Experiment gives AgAl (R-3m) a volume of 17.18 Å³/atom (diffraction). GGA-PBE predicts that AgAl (P-6m2) has a volume per atom of 17 A^3/atom. GGA-PBE predicts that a 2D sheet of WS₂ has a valence band maximum below the vacuum level of 5.7 eV. PBE+D3(BJ) gives the (001) surface plane of clinoenstatite-type MgGeO₃ (5.1 Å film) (remark: doubtful: the cells may differ in a second way, such as a distortion that only some of them made, so their differences needn't come from the stated change) an electron affinity of 3.5 eV. GGA-PBE predicts that a P atom occupying a C lattice site (PC) in B1 TaC (1 in 16) has a mean density of states in a window of roughly ±0.4 eV centred on EF of 0.299 states/eV per atom. GGA-PBEsol predicts that the (11-20) surface plane of MgHgTe₂ (R3m) (4.6 Å film) has a valence band maximum below the vacuum level of 5.5 eV. GGA-PBE gives a Sb atom occupying a Se lattice site (SbSe) in a sheet of Al₂SeS (1 in 9) an a-axis lattice constant of 3.676 angstrom, a geometric thickness (center to center of the outermost atoms) of 5.433 angstrom, an average distance from the dopant site to its 3 nearest neighbors of 2.714 angstrom and a ΔA_atom/A_atom of -0.157 %. HSE predicts that the (11-20) surface plane of MgCd₂Te₃ (P3m1) (7.0 Å film) has a valence band maximum below the vacuum level of 5.9 eV. r2SCAN+D4 predicts that the (100) surface plane of KAgTe (P4/nmm) (7.1 Å film) (remark: doubtful: it includes the strain energy of another functional's geometry) has an E_surf of 0.4 J/m². r²SCAN gives CuAu-ordered Ga₂PAs (P-4m2) a largest normal-mode wavenumber at the simulation cell's Brillouin-zone center of 355.0 cm-1. GGA-PBEsol predicts that the (100) surface plane of Na₃VO₄ (I-42m) (10.0 Å film) has an electron affinity of 2.5 eV. GGA-PBE gives Cd₃Zn₃Se₃Te₂S (Cm) (remark: doubtful: it includes the strain energy of another functional's geometry) a ΔH_mix relative to CdZnSeTe (R3m) and CdZnSeS (R3m) of -2.443 meV atom⁻¹. Experiment gives undoped ZnO (hexagonal) a band gap of 3.3 eV (298 K, direct, approximate). HSE06+D4 predicts that a neutral O self-interstitial (Oᵢ) in body-centered tetragonal ZnO (under +3% of biaxial strain in the (001) plane, 32-atom cell) has a computed largest eigenvalue gap in the neighborhood of the Fermi level of 2.632 eV and a computed electronic gap between occupied and empty levels of 2.632 eV. GGA-PBE predicts that the (10-10) surface of AlGaN2 (R-3m) (3.4 Å film) has an E_surf of 1.9 J/m². DFT-LDA predicts that SnSi₂ (I4₁/amd) has an enthalpy of formation of 0.2 eV atom⁻¹. rev-vdW-DF2 predicts that an Al atom occupying a Ge lattice site (AlGe) (site 1 of 4) in Ge₄SSe₃ (Pm) (6.25% Al) has an a-axis lattice constant of 4.315 angstrom, a length of lattice vector b of 3.825 angstrom, a unit-cell parameter c of 10.96 angstrom, an average distance from the dopant site to its 3 nearest neighbors of 2.517 angstrom and a change in average atomic volume of -1.518 %. HSE06@PBE predicts that the (010) surface plane of BiInS₃ (P2₁/m) (5.8 Å film) has a valence band maximum below the vacuum level of 5.9 eV. r²SCAN gives the (010) surface of monoclinic NaOH (P21/m) (6.8 Å film) a valence band maximum below the vacuum level of 4.4 eV. Experimentally, GaAs (cubic, F-43m) has an electron affinity of 4.07 eV. HSE06@PBE predicts that the (10-10) surface plane of wurtzite GaAs (3.4 Å film) has an electron affinity of 3.1 eV. GGA-PBE predicts that substitutional Cu (CuCo) in fcc Co (1 in 27) has a mean density of states in a window of roughly ±0.4 eV centred on EF of 1.127 states/eV per atom, a DOS spin polarization near EF of -67.19 %, a net magnetic moment of the simulation cell (spin only) of 41.99 μB and a largest atomic spin magnetic moment of 1.641 μB. PBE0@PBE gives a (100)-oriented slab of Ga₄AlP₅ (about 9 Å thick ({310} on the underlying cubic axes), with B for the outermost Ga) an electron affinity of 4.1 eV. r²SCAN gives the (010) surface plane of InGa₂P₂As (Cm) (4.0 Å film) an E_surf of 0.6 J/m². PET-OMAD-S (machine-learned potential) predicts that PdSeS (P21/c) (remark: without LO-TO splitting) has an ω_max(Γ) of 435 cm-1. DFT-LDA predicts that the (100) surface plane of KNa₂AsO₄ (I-42m) (8.6 Å film) has a valence band maximum below the vacuum level of 6.2 eV. GGA-PBE predicts that the (100) surface plane of TiBrCl (P4/nmm) (11.5 Å film) has an E_surf of 0.1 J/m².